Simulation summary

cubic O3SrTi by DFT-LDA (remark: without LO-TO splitting) → ω_max(Γ) 559 1/cm; vs experiment: highest zone-centre phonon 546.1 cm⁻¹ (cubic perovskite, single crystal, 300 K, FTIR reflectivity)
HfNbO8Zr2 [Pmm2] by PET-OMat-S (machine-learned potential) (remark: without LO-TO splitting) → ω_max(Γ) 656 1/cm
Mn3NZn [Pm-3m] by PET-OMat-S (machine-learned potential) (remark: not the ground state; without LO-TO splitting) → ω_max(Γ) 605 1/cm
GaSe, nanosheet by DFT (PBE) (remark: without LO-TO splitting) → ω_max(Γ) 294 1/cm
Ge2Ga2Te5 [P-3m1] by DFT-LDA (remark: without LO-TO splitting) → ω_max(Γ) 183 1/cm
orthorhombic SeSn [Pnma], strained +1.2% in shear between [001] and [100] by rVV10 (remark: without LO-TO splitting) → ω_max(Γ) 173 1/cm
O4SiSn [Cmmm], at the lattice parameters of GeSiO4 by SevenNet-l3i5+D3(BJ) (machine-learned potential) (remark: without LO-TO splitting) → ω_max(Γ) 1052 1/cm
willemite-II N4Si3, ε_biax = -1.5% in the (111) plane by DFT (PBE) (remark: without LO-TO splitting) → ω_max(Γ) 938 1/cm; vs experiment: unstrained N4Si3 (beta, P63/m): highest zone-centre phonon 1045 cm⁻¹ (ceramic, 300 K, micro-Raman)
B2 AlSc, ε_biax = -1% in the (001) plane by MACE-MPA-0 (machine-learned potential) (remark: without LO-TO splitting) → ω_max(Γ) 283 1/cm
Al2PSb [R3m], ε_biax = -0.5% in the (0001) plane by MACE-MPA-0 (machine-learned potential) (remark: without LO-TO splitting) → ω_max(Γ) 411 1/cm
C2SiZr [P3m1] by DFT (PBE) (remark: without LO-TO splitting) → ω_max(Γ) 828 1/cm
NbP2Ta [Imm2], ε_biax = +1% in the (100) plane by DFT (PBEsol) (remark: without LO-TO splitting) → ω_max(Γ) 393 1/cm
AlTa [P4/mmm], -1% uniaxial deformation along [001] by PET-OMat-S (machine-learned potential) (remark: without LO-TO splitting) → ω_max(Γ) 301 1/cm
BInN2 [P3m1] by SevenNet-l3i5 (machine-learned potential) (remark: without LO-TO splitting) → ω_max(Γ) 1098 1/cm
AlBi2Ga3P2 [Amm2] by PBEsol+D3 (remark: without LO-TO splitting) → ω_max(Γ) 402 1/cm
Ge2S3Se [P3m1] by SevenNet-l3i5+D3(BJ) (machine-learned potential) (remark: without LO-TO splitting) → ω_max(Γ) 342 1/cm
CdI2, sheet by SevenNet-0 (machine-learned potential) (remark: without LO-TO splitting) → ω_max(Γ) 117 1/cm
Mn2Ta Laves phase, ε_biax = +0.8% in the (0001) plane by DFT (PBEsol) (remark: without LO-TO splitting) → ω_max(Γ) 310 1/cm
Cu3Ni [Fm-3m] by PET-OMat-S (machine-learned potential) (remark: without LO-TO splitting) → ω_max(Γ) 250 1/cm
Cu7Mo3Ti3 [R3m] by PET-OMat-S (machine-learned potential) (remark: without LO-TO splitting) → ω_max(Γ) 341 1/cm
N5Nb3Ta2 [P-6m2], -2.25% (0001) biaxial strain, out-of-plane dimension fixed by r2SCAN meta-GGA (remark: without LO-TO splitting) → ω_max(Γ) 673 1/cm
Ga4P3Sb [R3m] by GFN1-xTB (tight binding) (remark: without LO-TO splitting) → ω_max(Γ) 338 1/cm
GeTe, sheet, -0.5% biaxial strain in its plane by DFT (PBEsol) (remark: without LO-TO splitting) → ω_max(Γ) 195 1/cm
wurtzite CdTe [P63mc] by DFT (PBEsol) (remark: without LO-TO splitting) → ω_max(Γ) 145 1/cm; vs experiment: CdTe (F-43m): highest zone-centre phonon 141 cm⁻¹ (Raman scattering)
AlInO5Zn2 [P63/mmc], ε_biax = +2% in the (0001) plane by DFT (PBEsol) (remark: without LO-TO splitting) → ω_max(Γ) 735 1/cm
PbSiBr6 [C2] by MACE-MPA-0+D3(BJ) (machine-learned potential) (remark: without LO-TO splitting) → ω_max(Γ) 324 1/cm
Al2B3N4P [Imm2] by DFT (PBE) (remark: without LO-TO splitting) → ω_max(Γ) 995 1/cm
AlLa2O6Sc [P4/mmm], pressurized to 2.5 GPa by r2SCAN meta-GGA (remark: without LO-TO splitting) → ω_max(Γ) 773 1/cm
Au3Ge3In2Pd2 [P2/m] by PET-OMat-S (machine-learned potential) (remark: without LO-TO splitting) → ω_max(Γ) 196 1/cm
AlAs2Ga2P [P3m1] by DFT (PBEsol) (remark: without LO-TO splitting) → ω_max(Γ) 424 1/cm
PtCo3V2Si2 [Pm] by PET-OMat-S (machine-learned potential) (remark: without LO-TO splitting) → ω_max(Γ) 361 1/cm
C2FeMnO6 [R-3] by PET-OMat-S (machine-learned potential) (remark: without LO-TO splitting) → ω_max(Γ) 1372 1/cm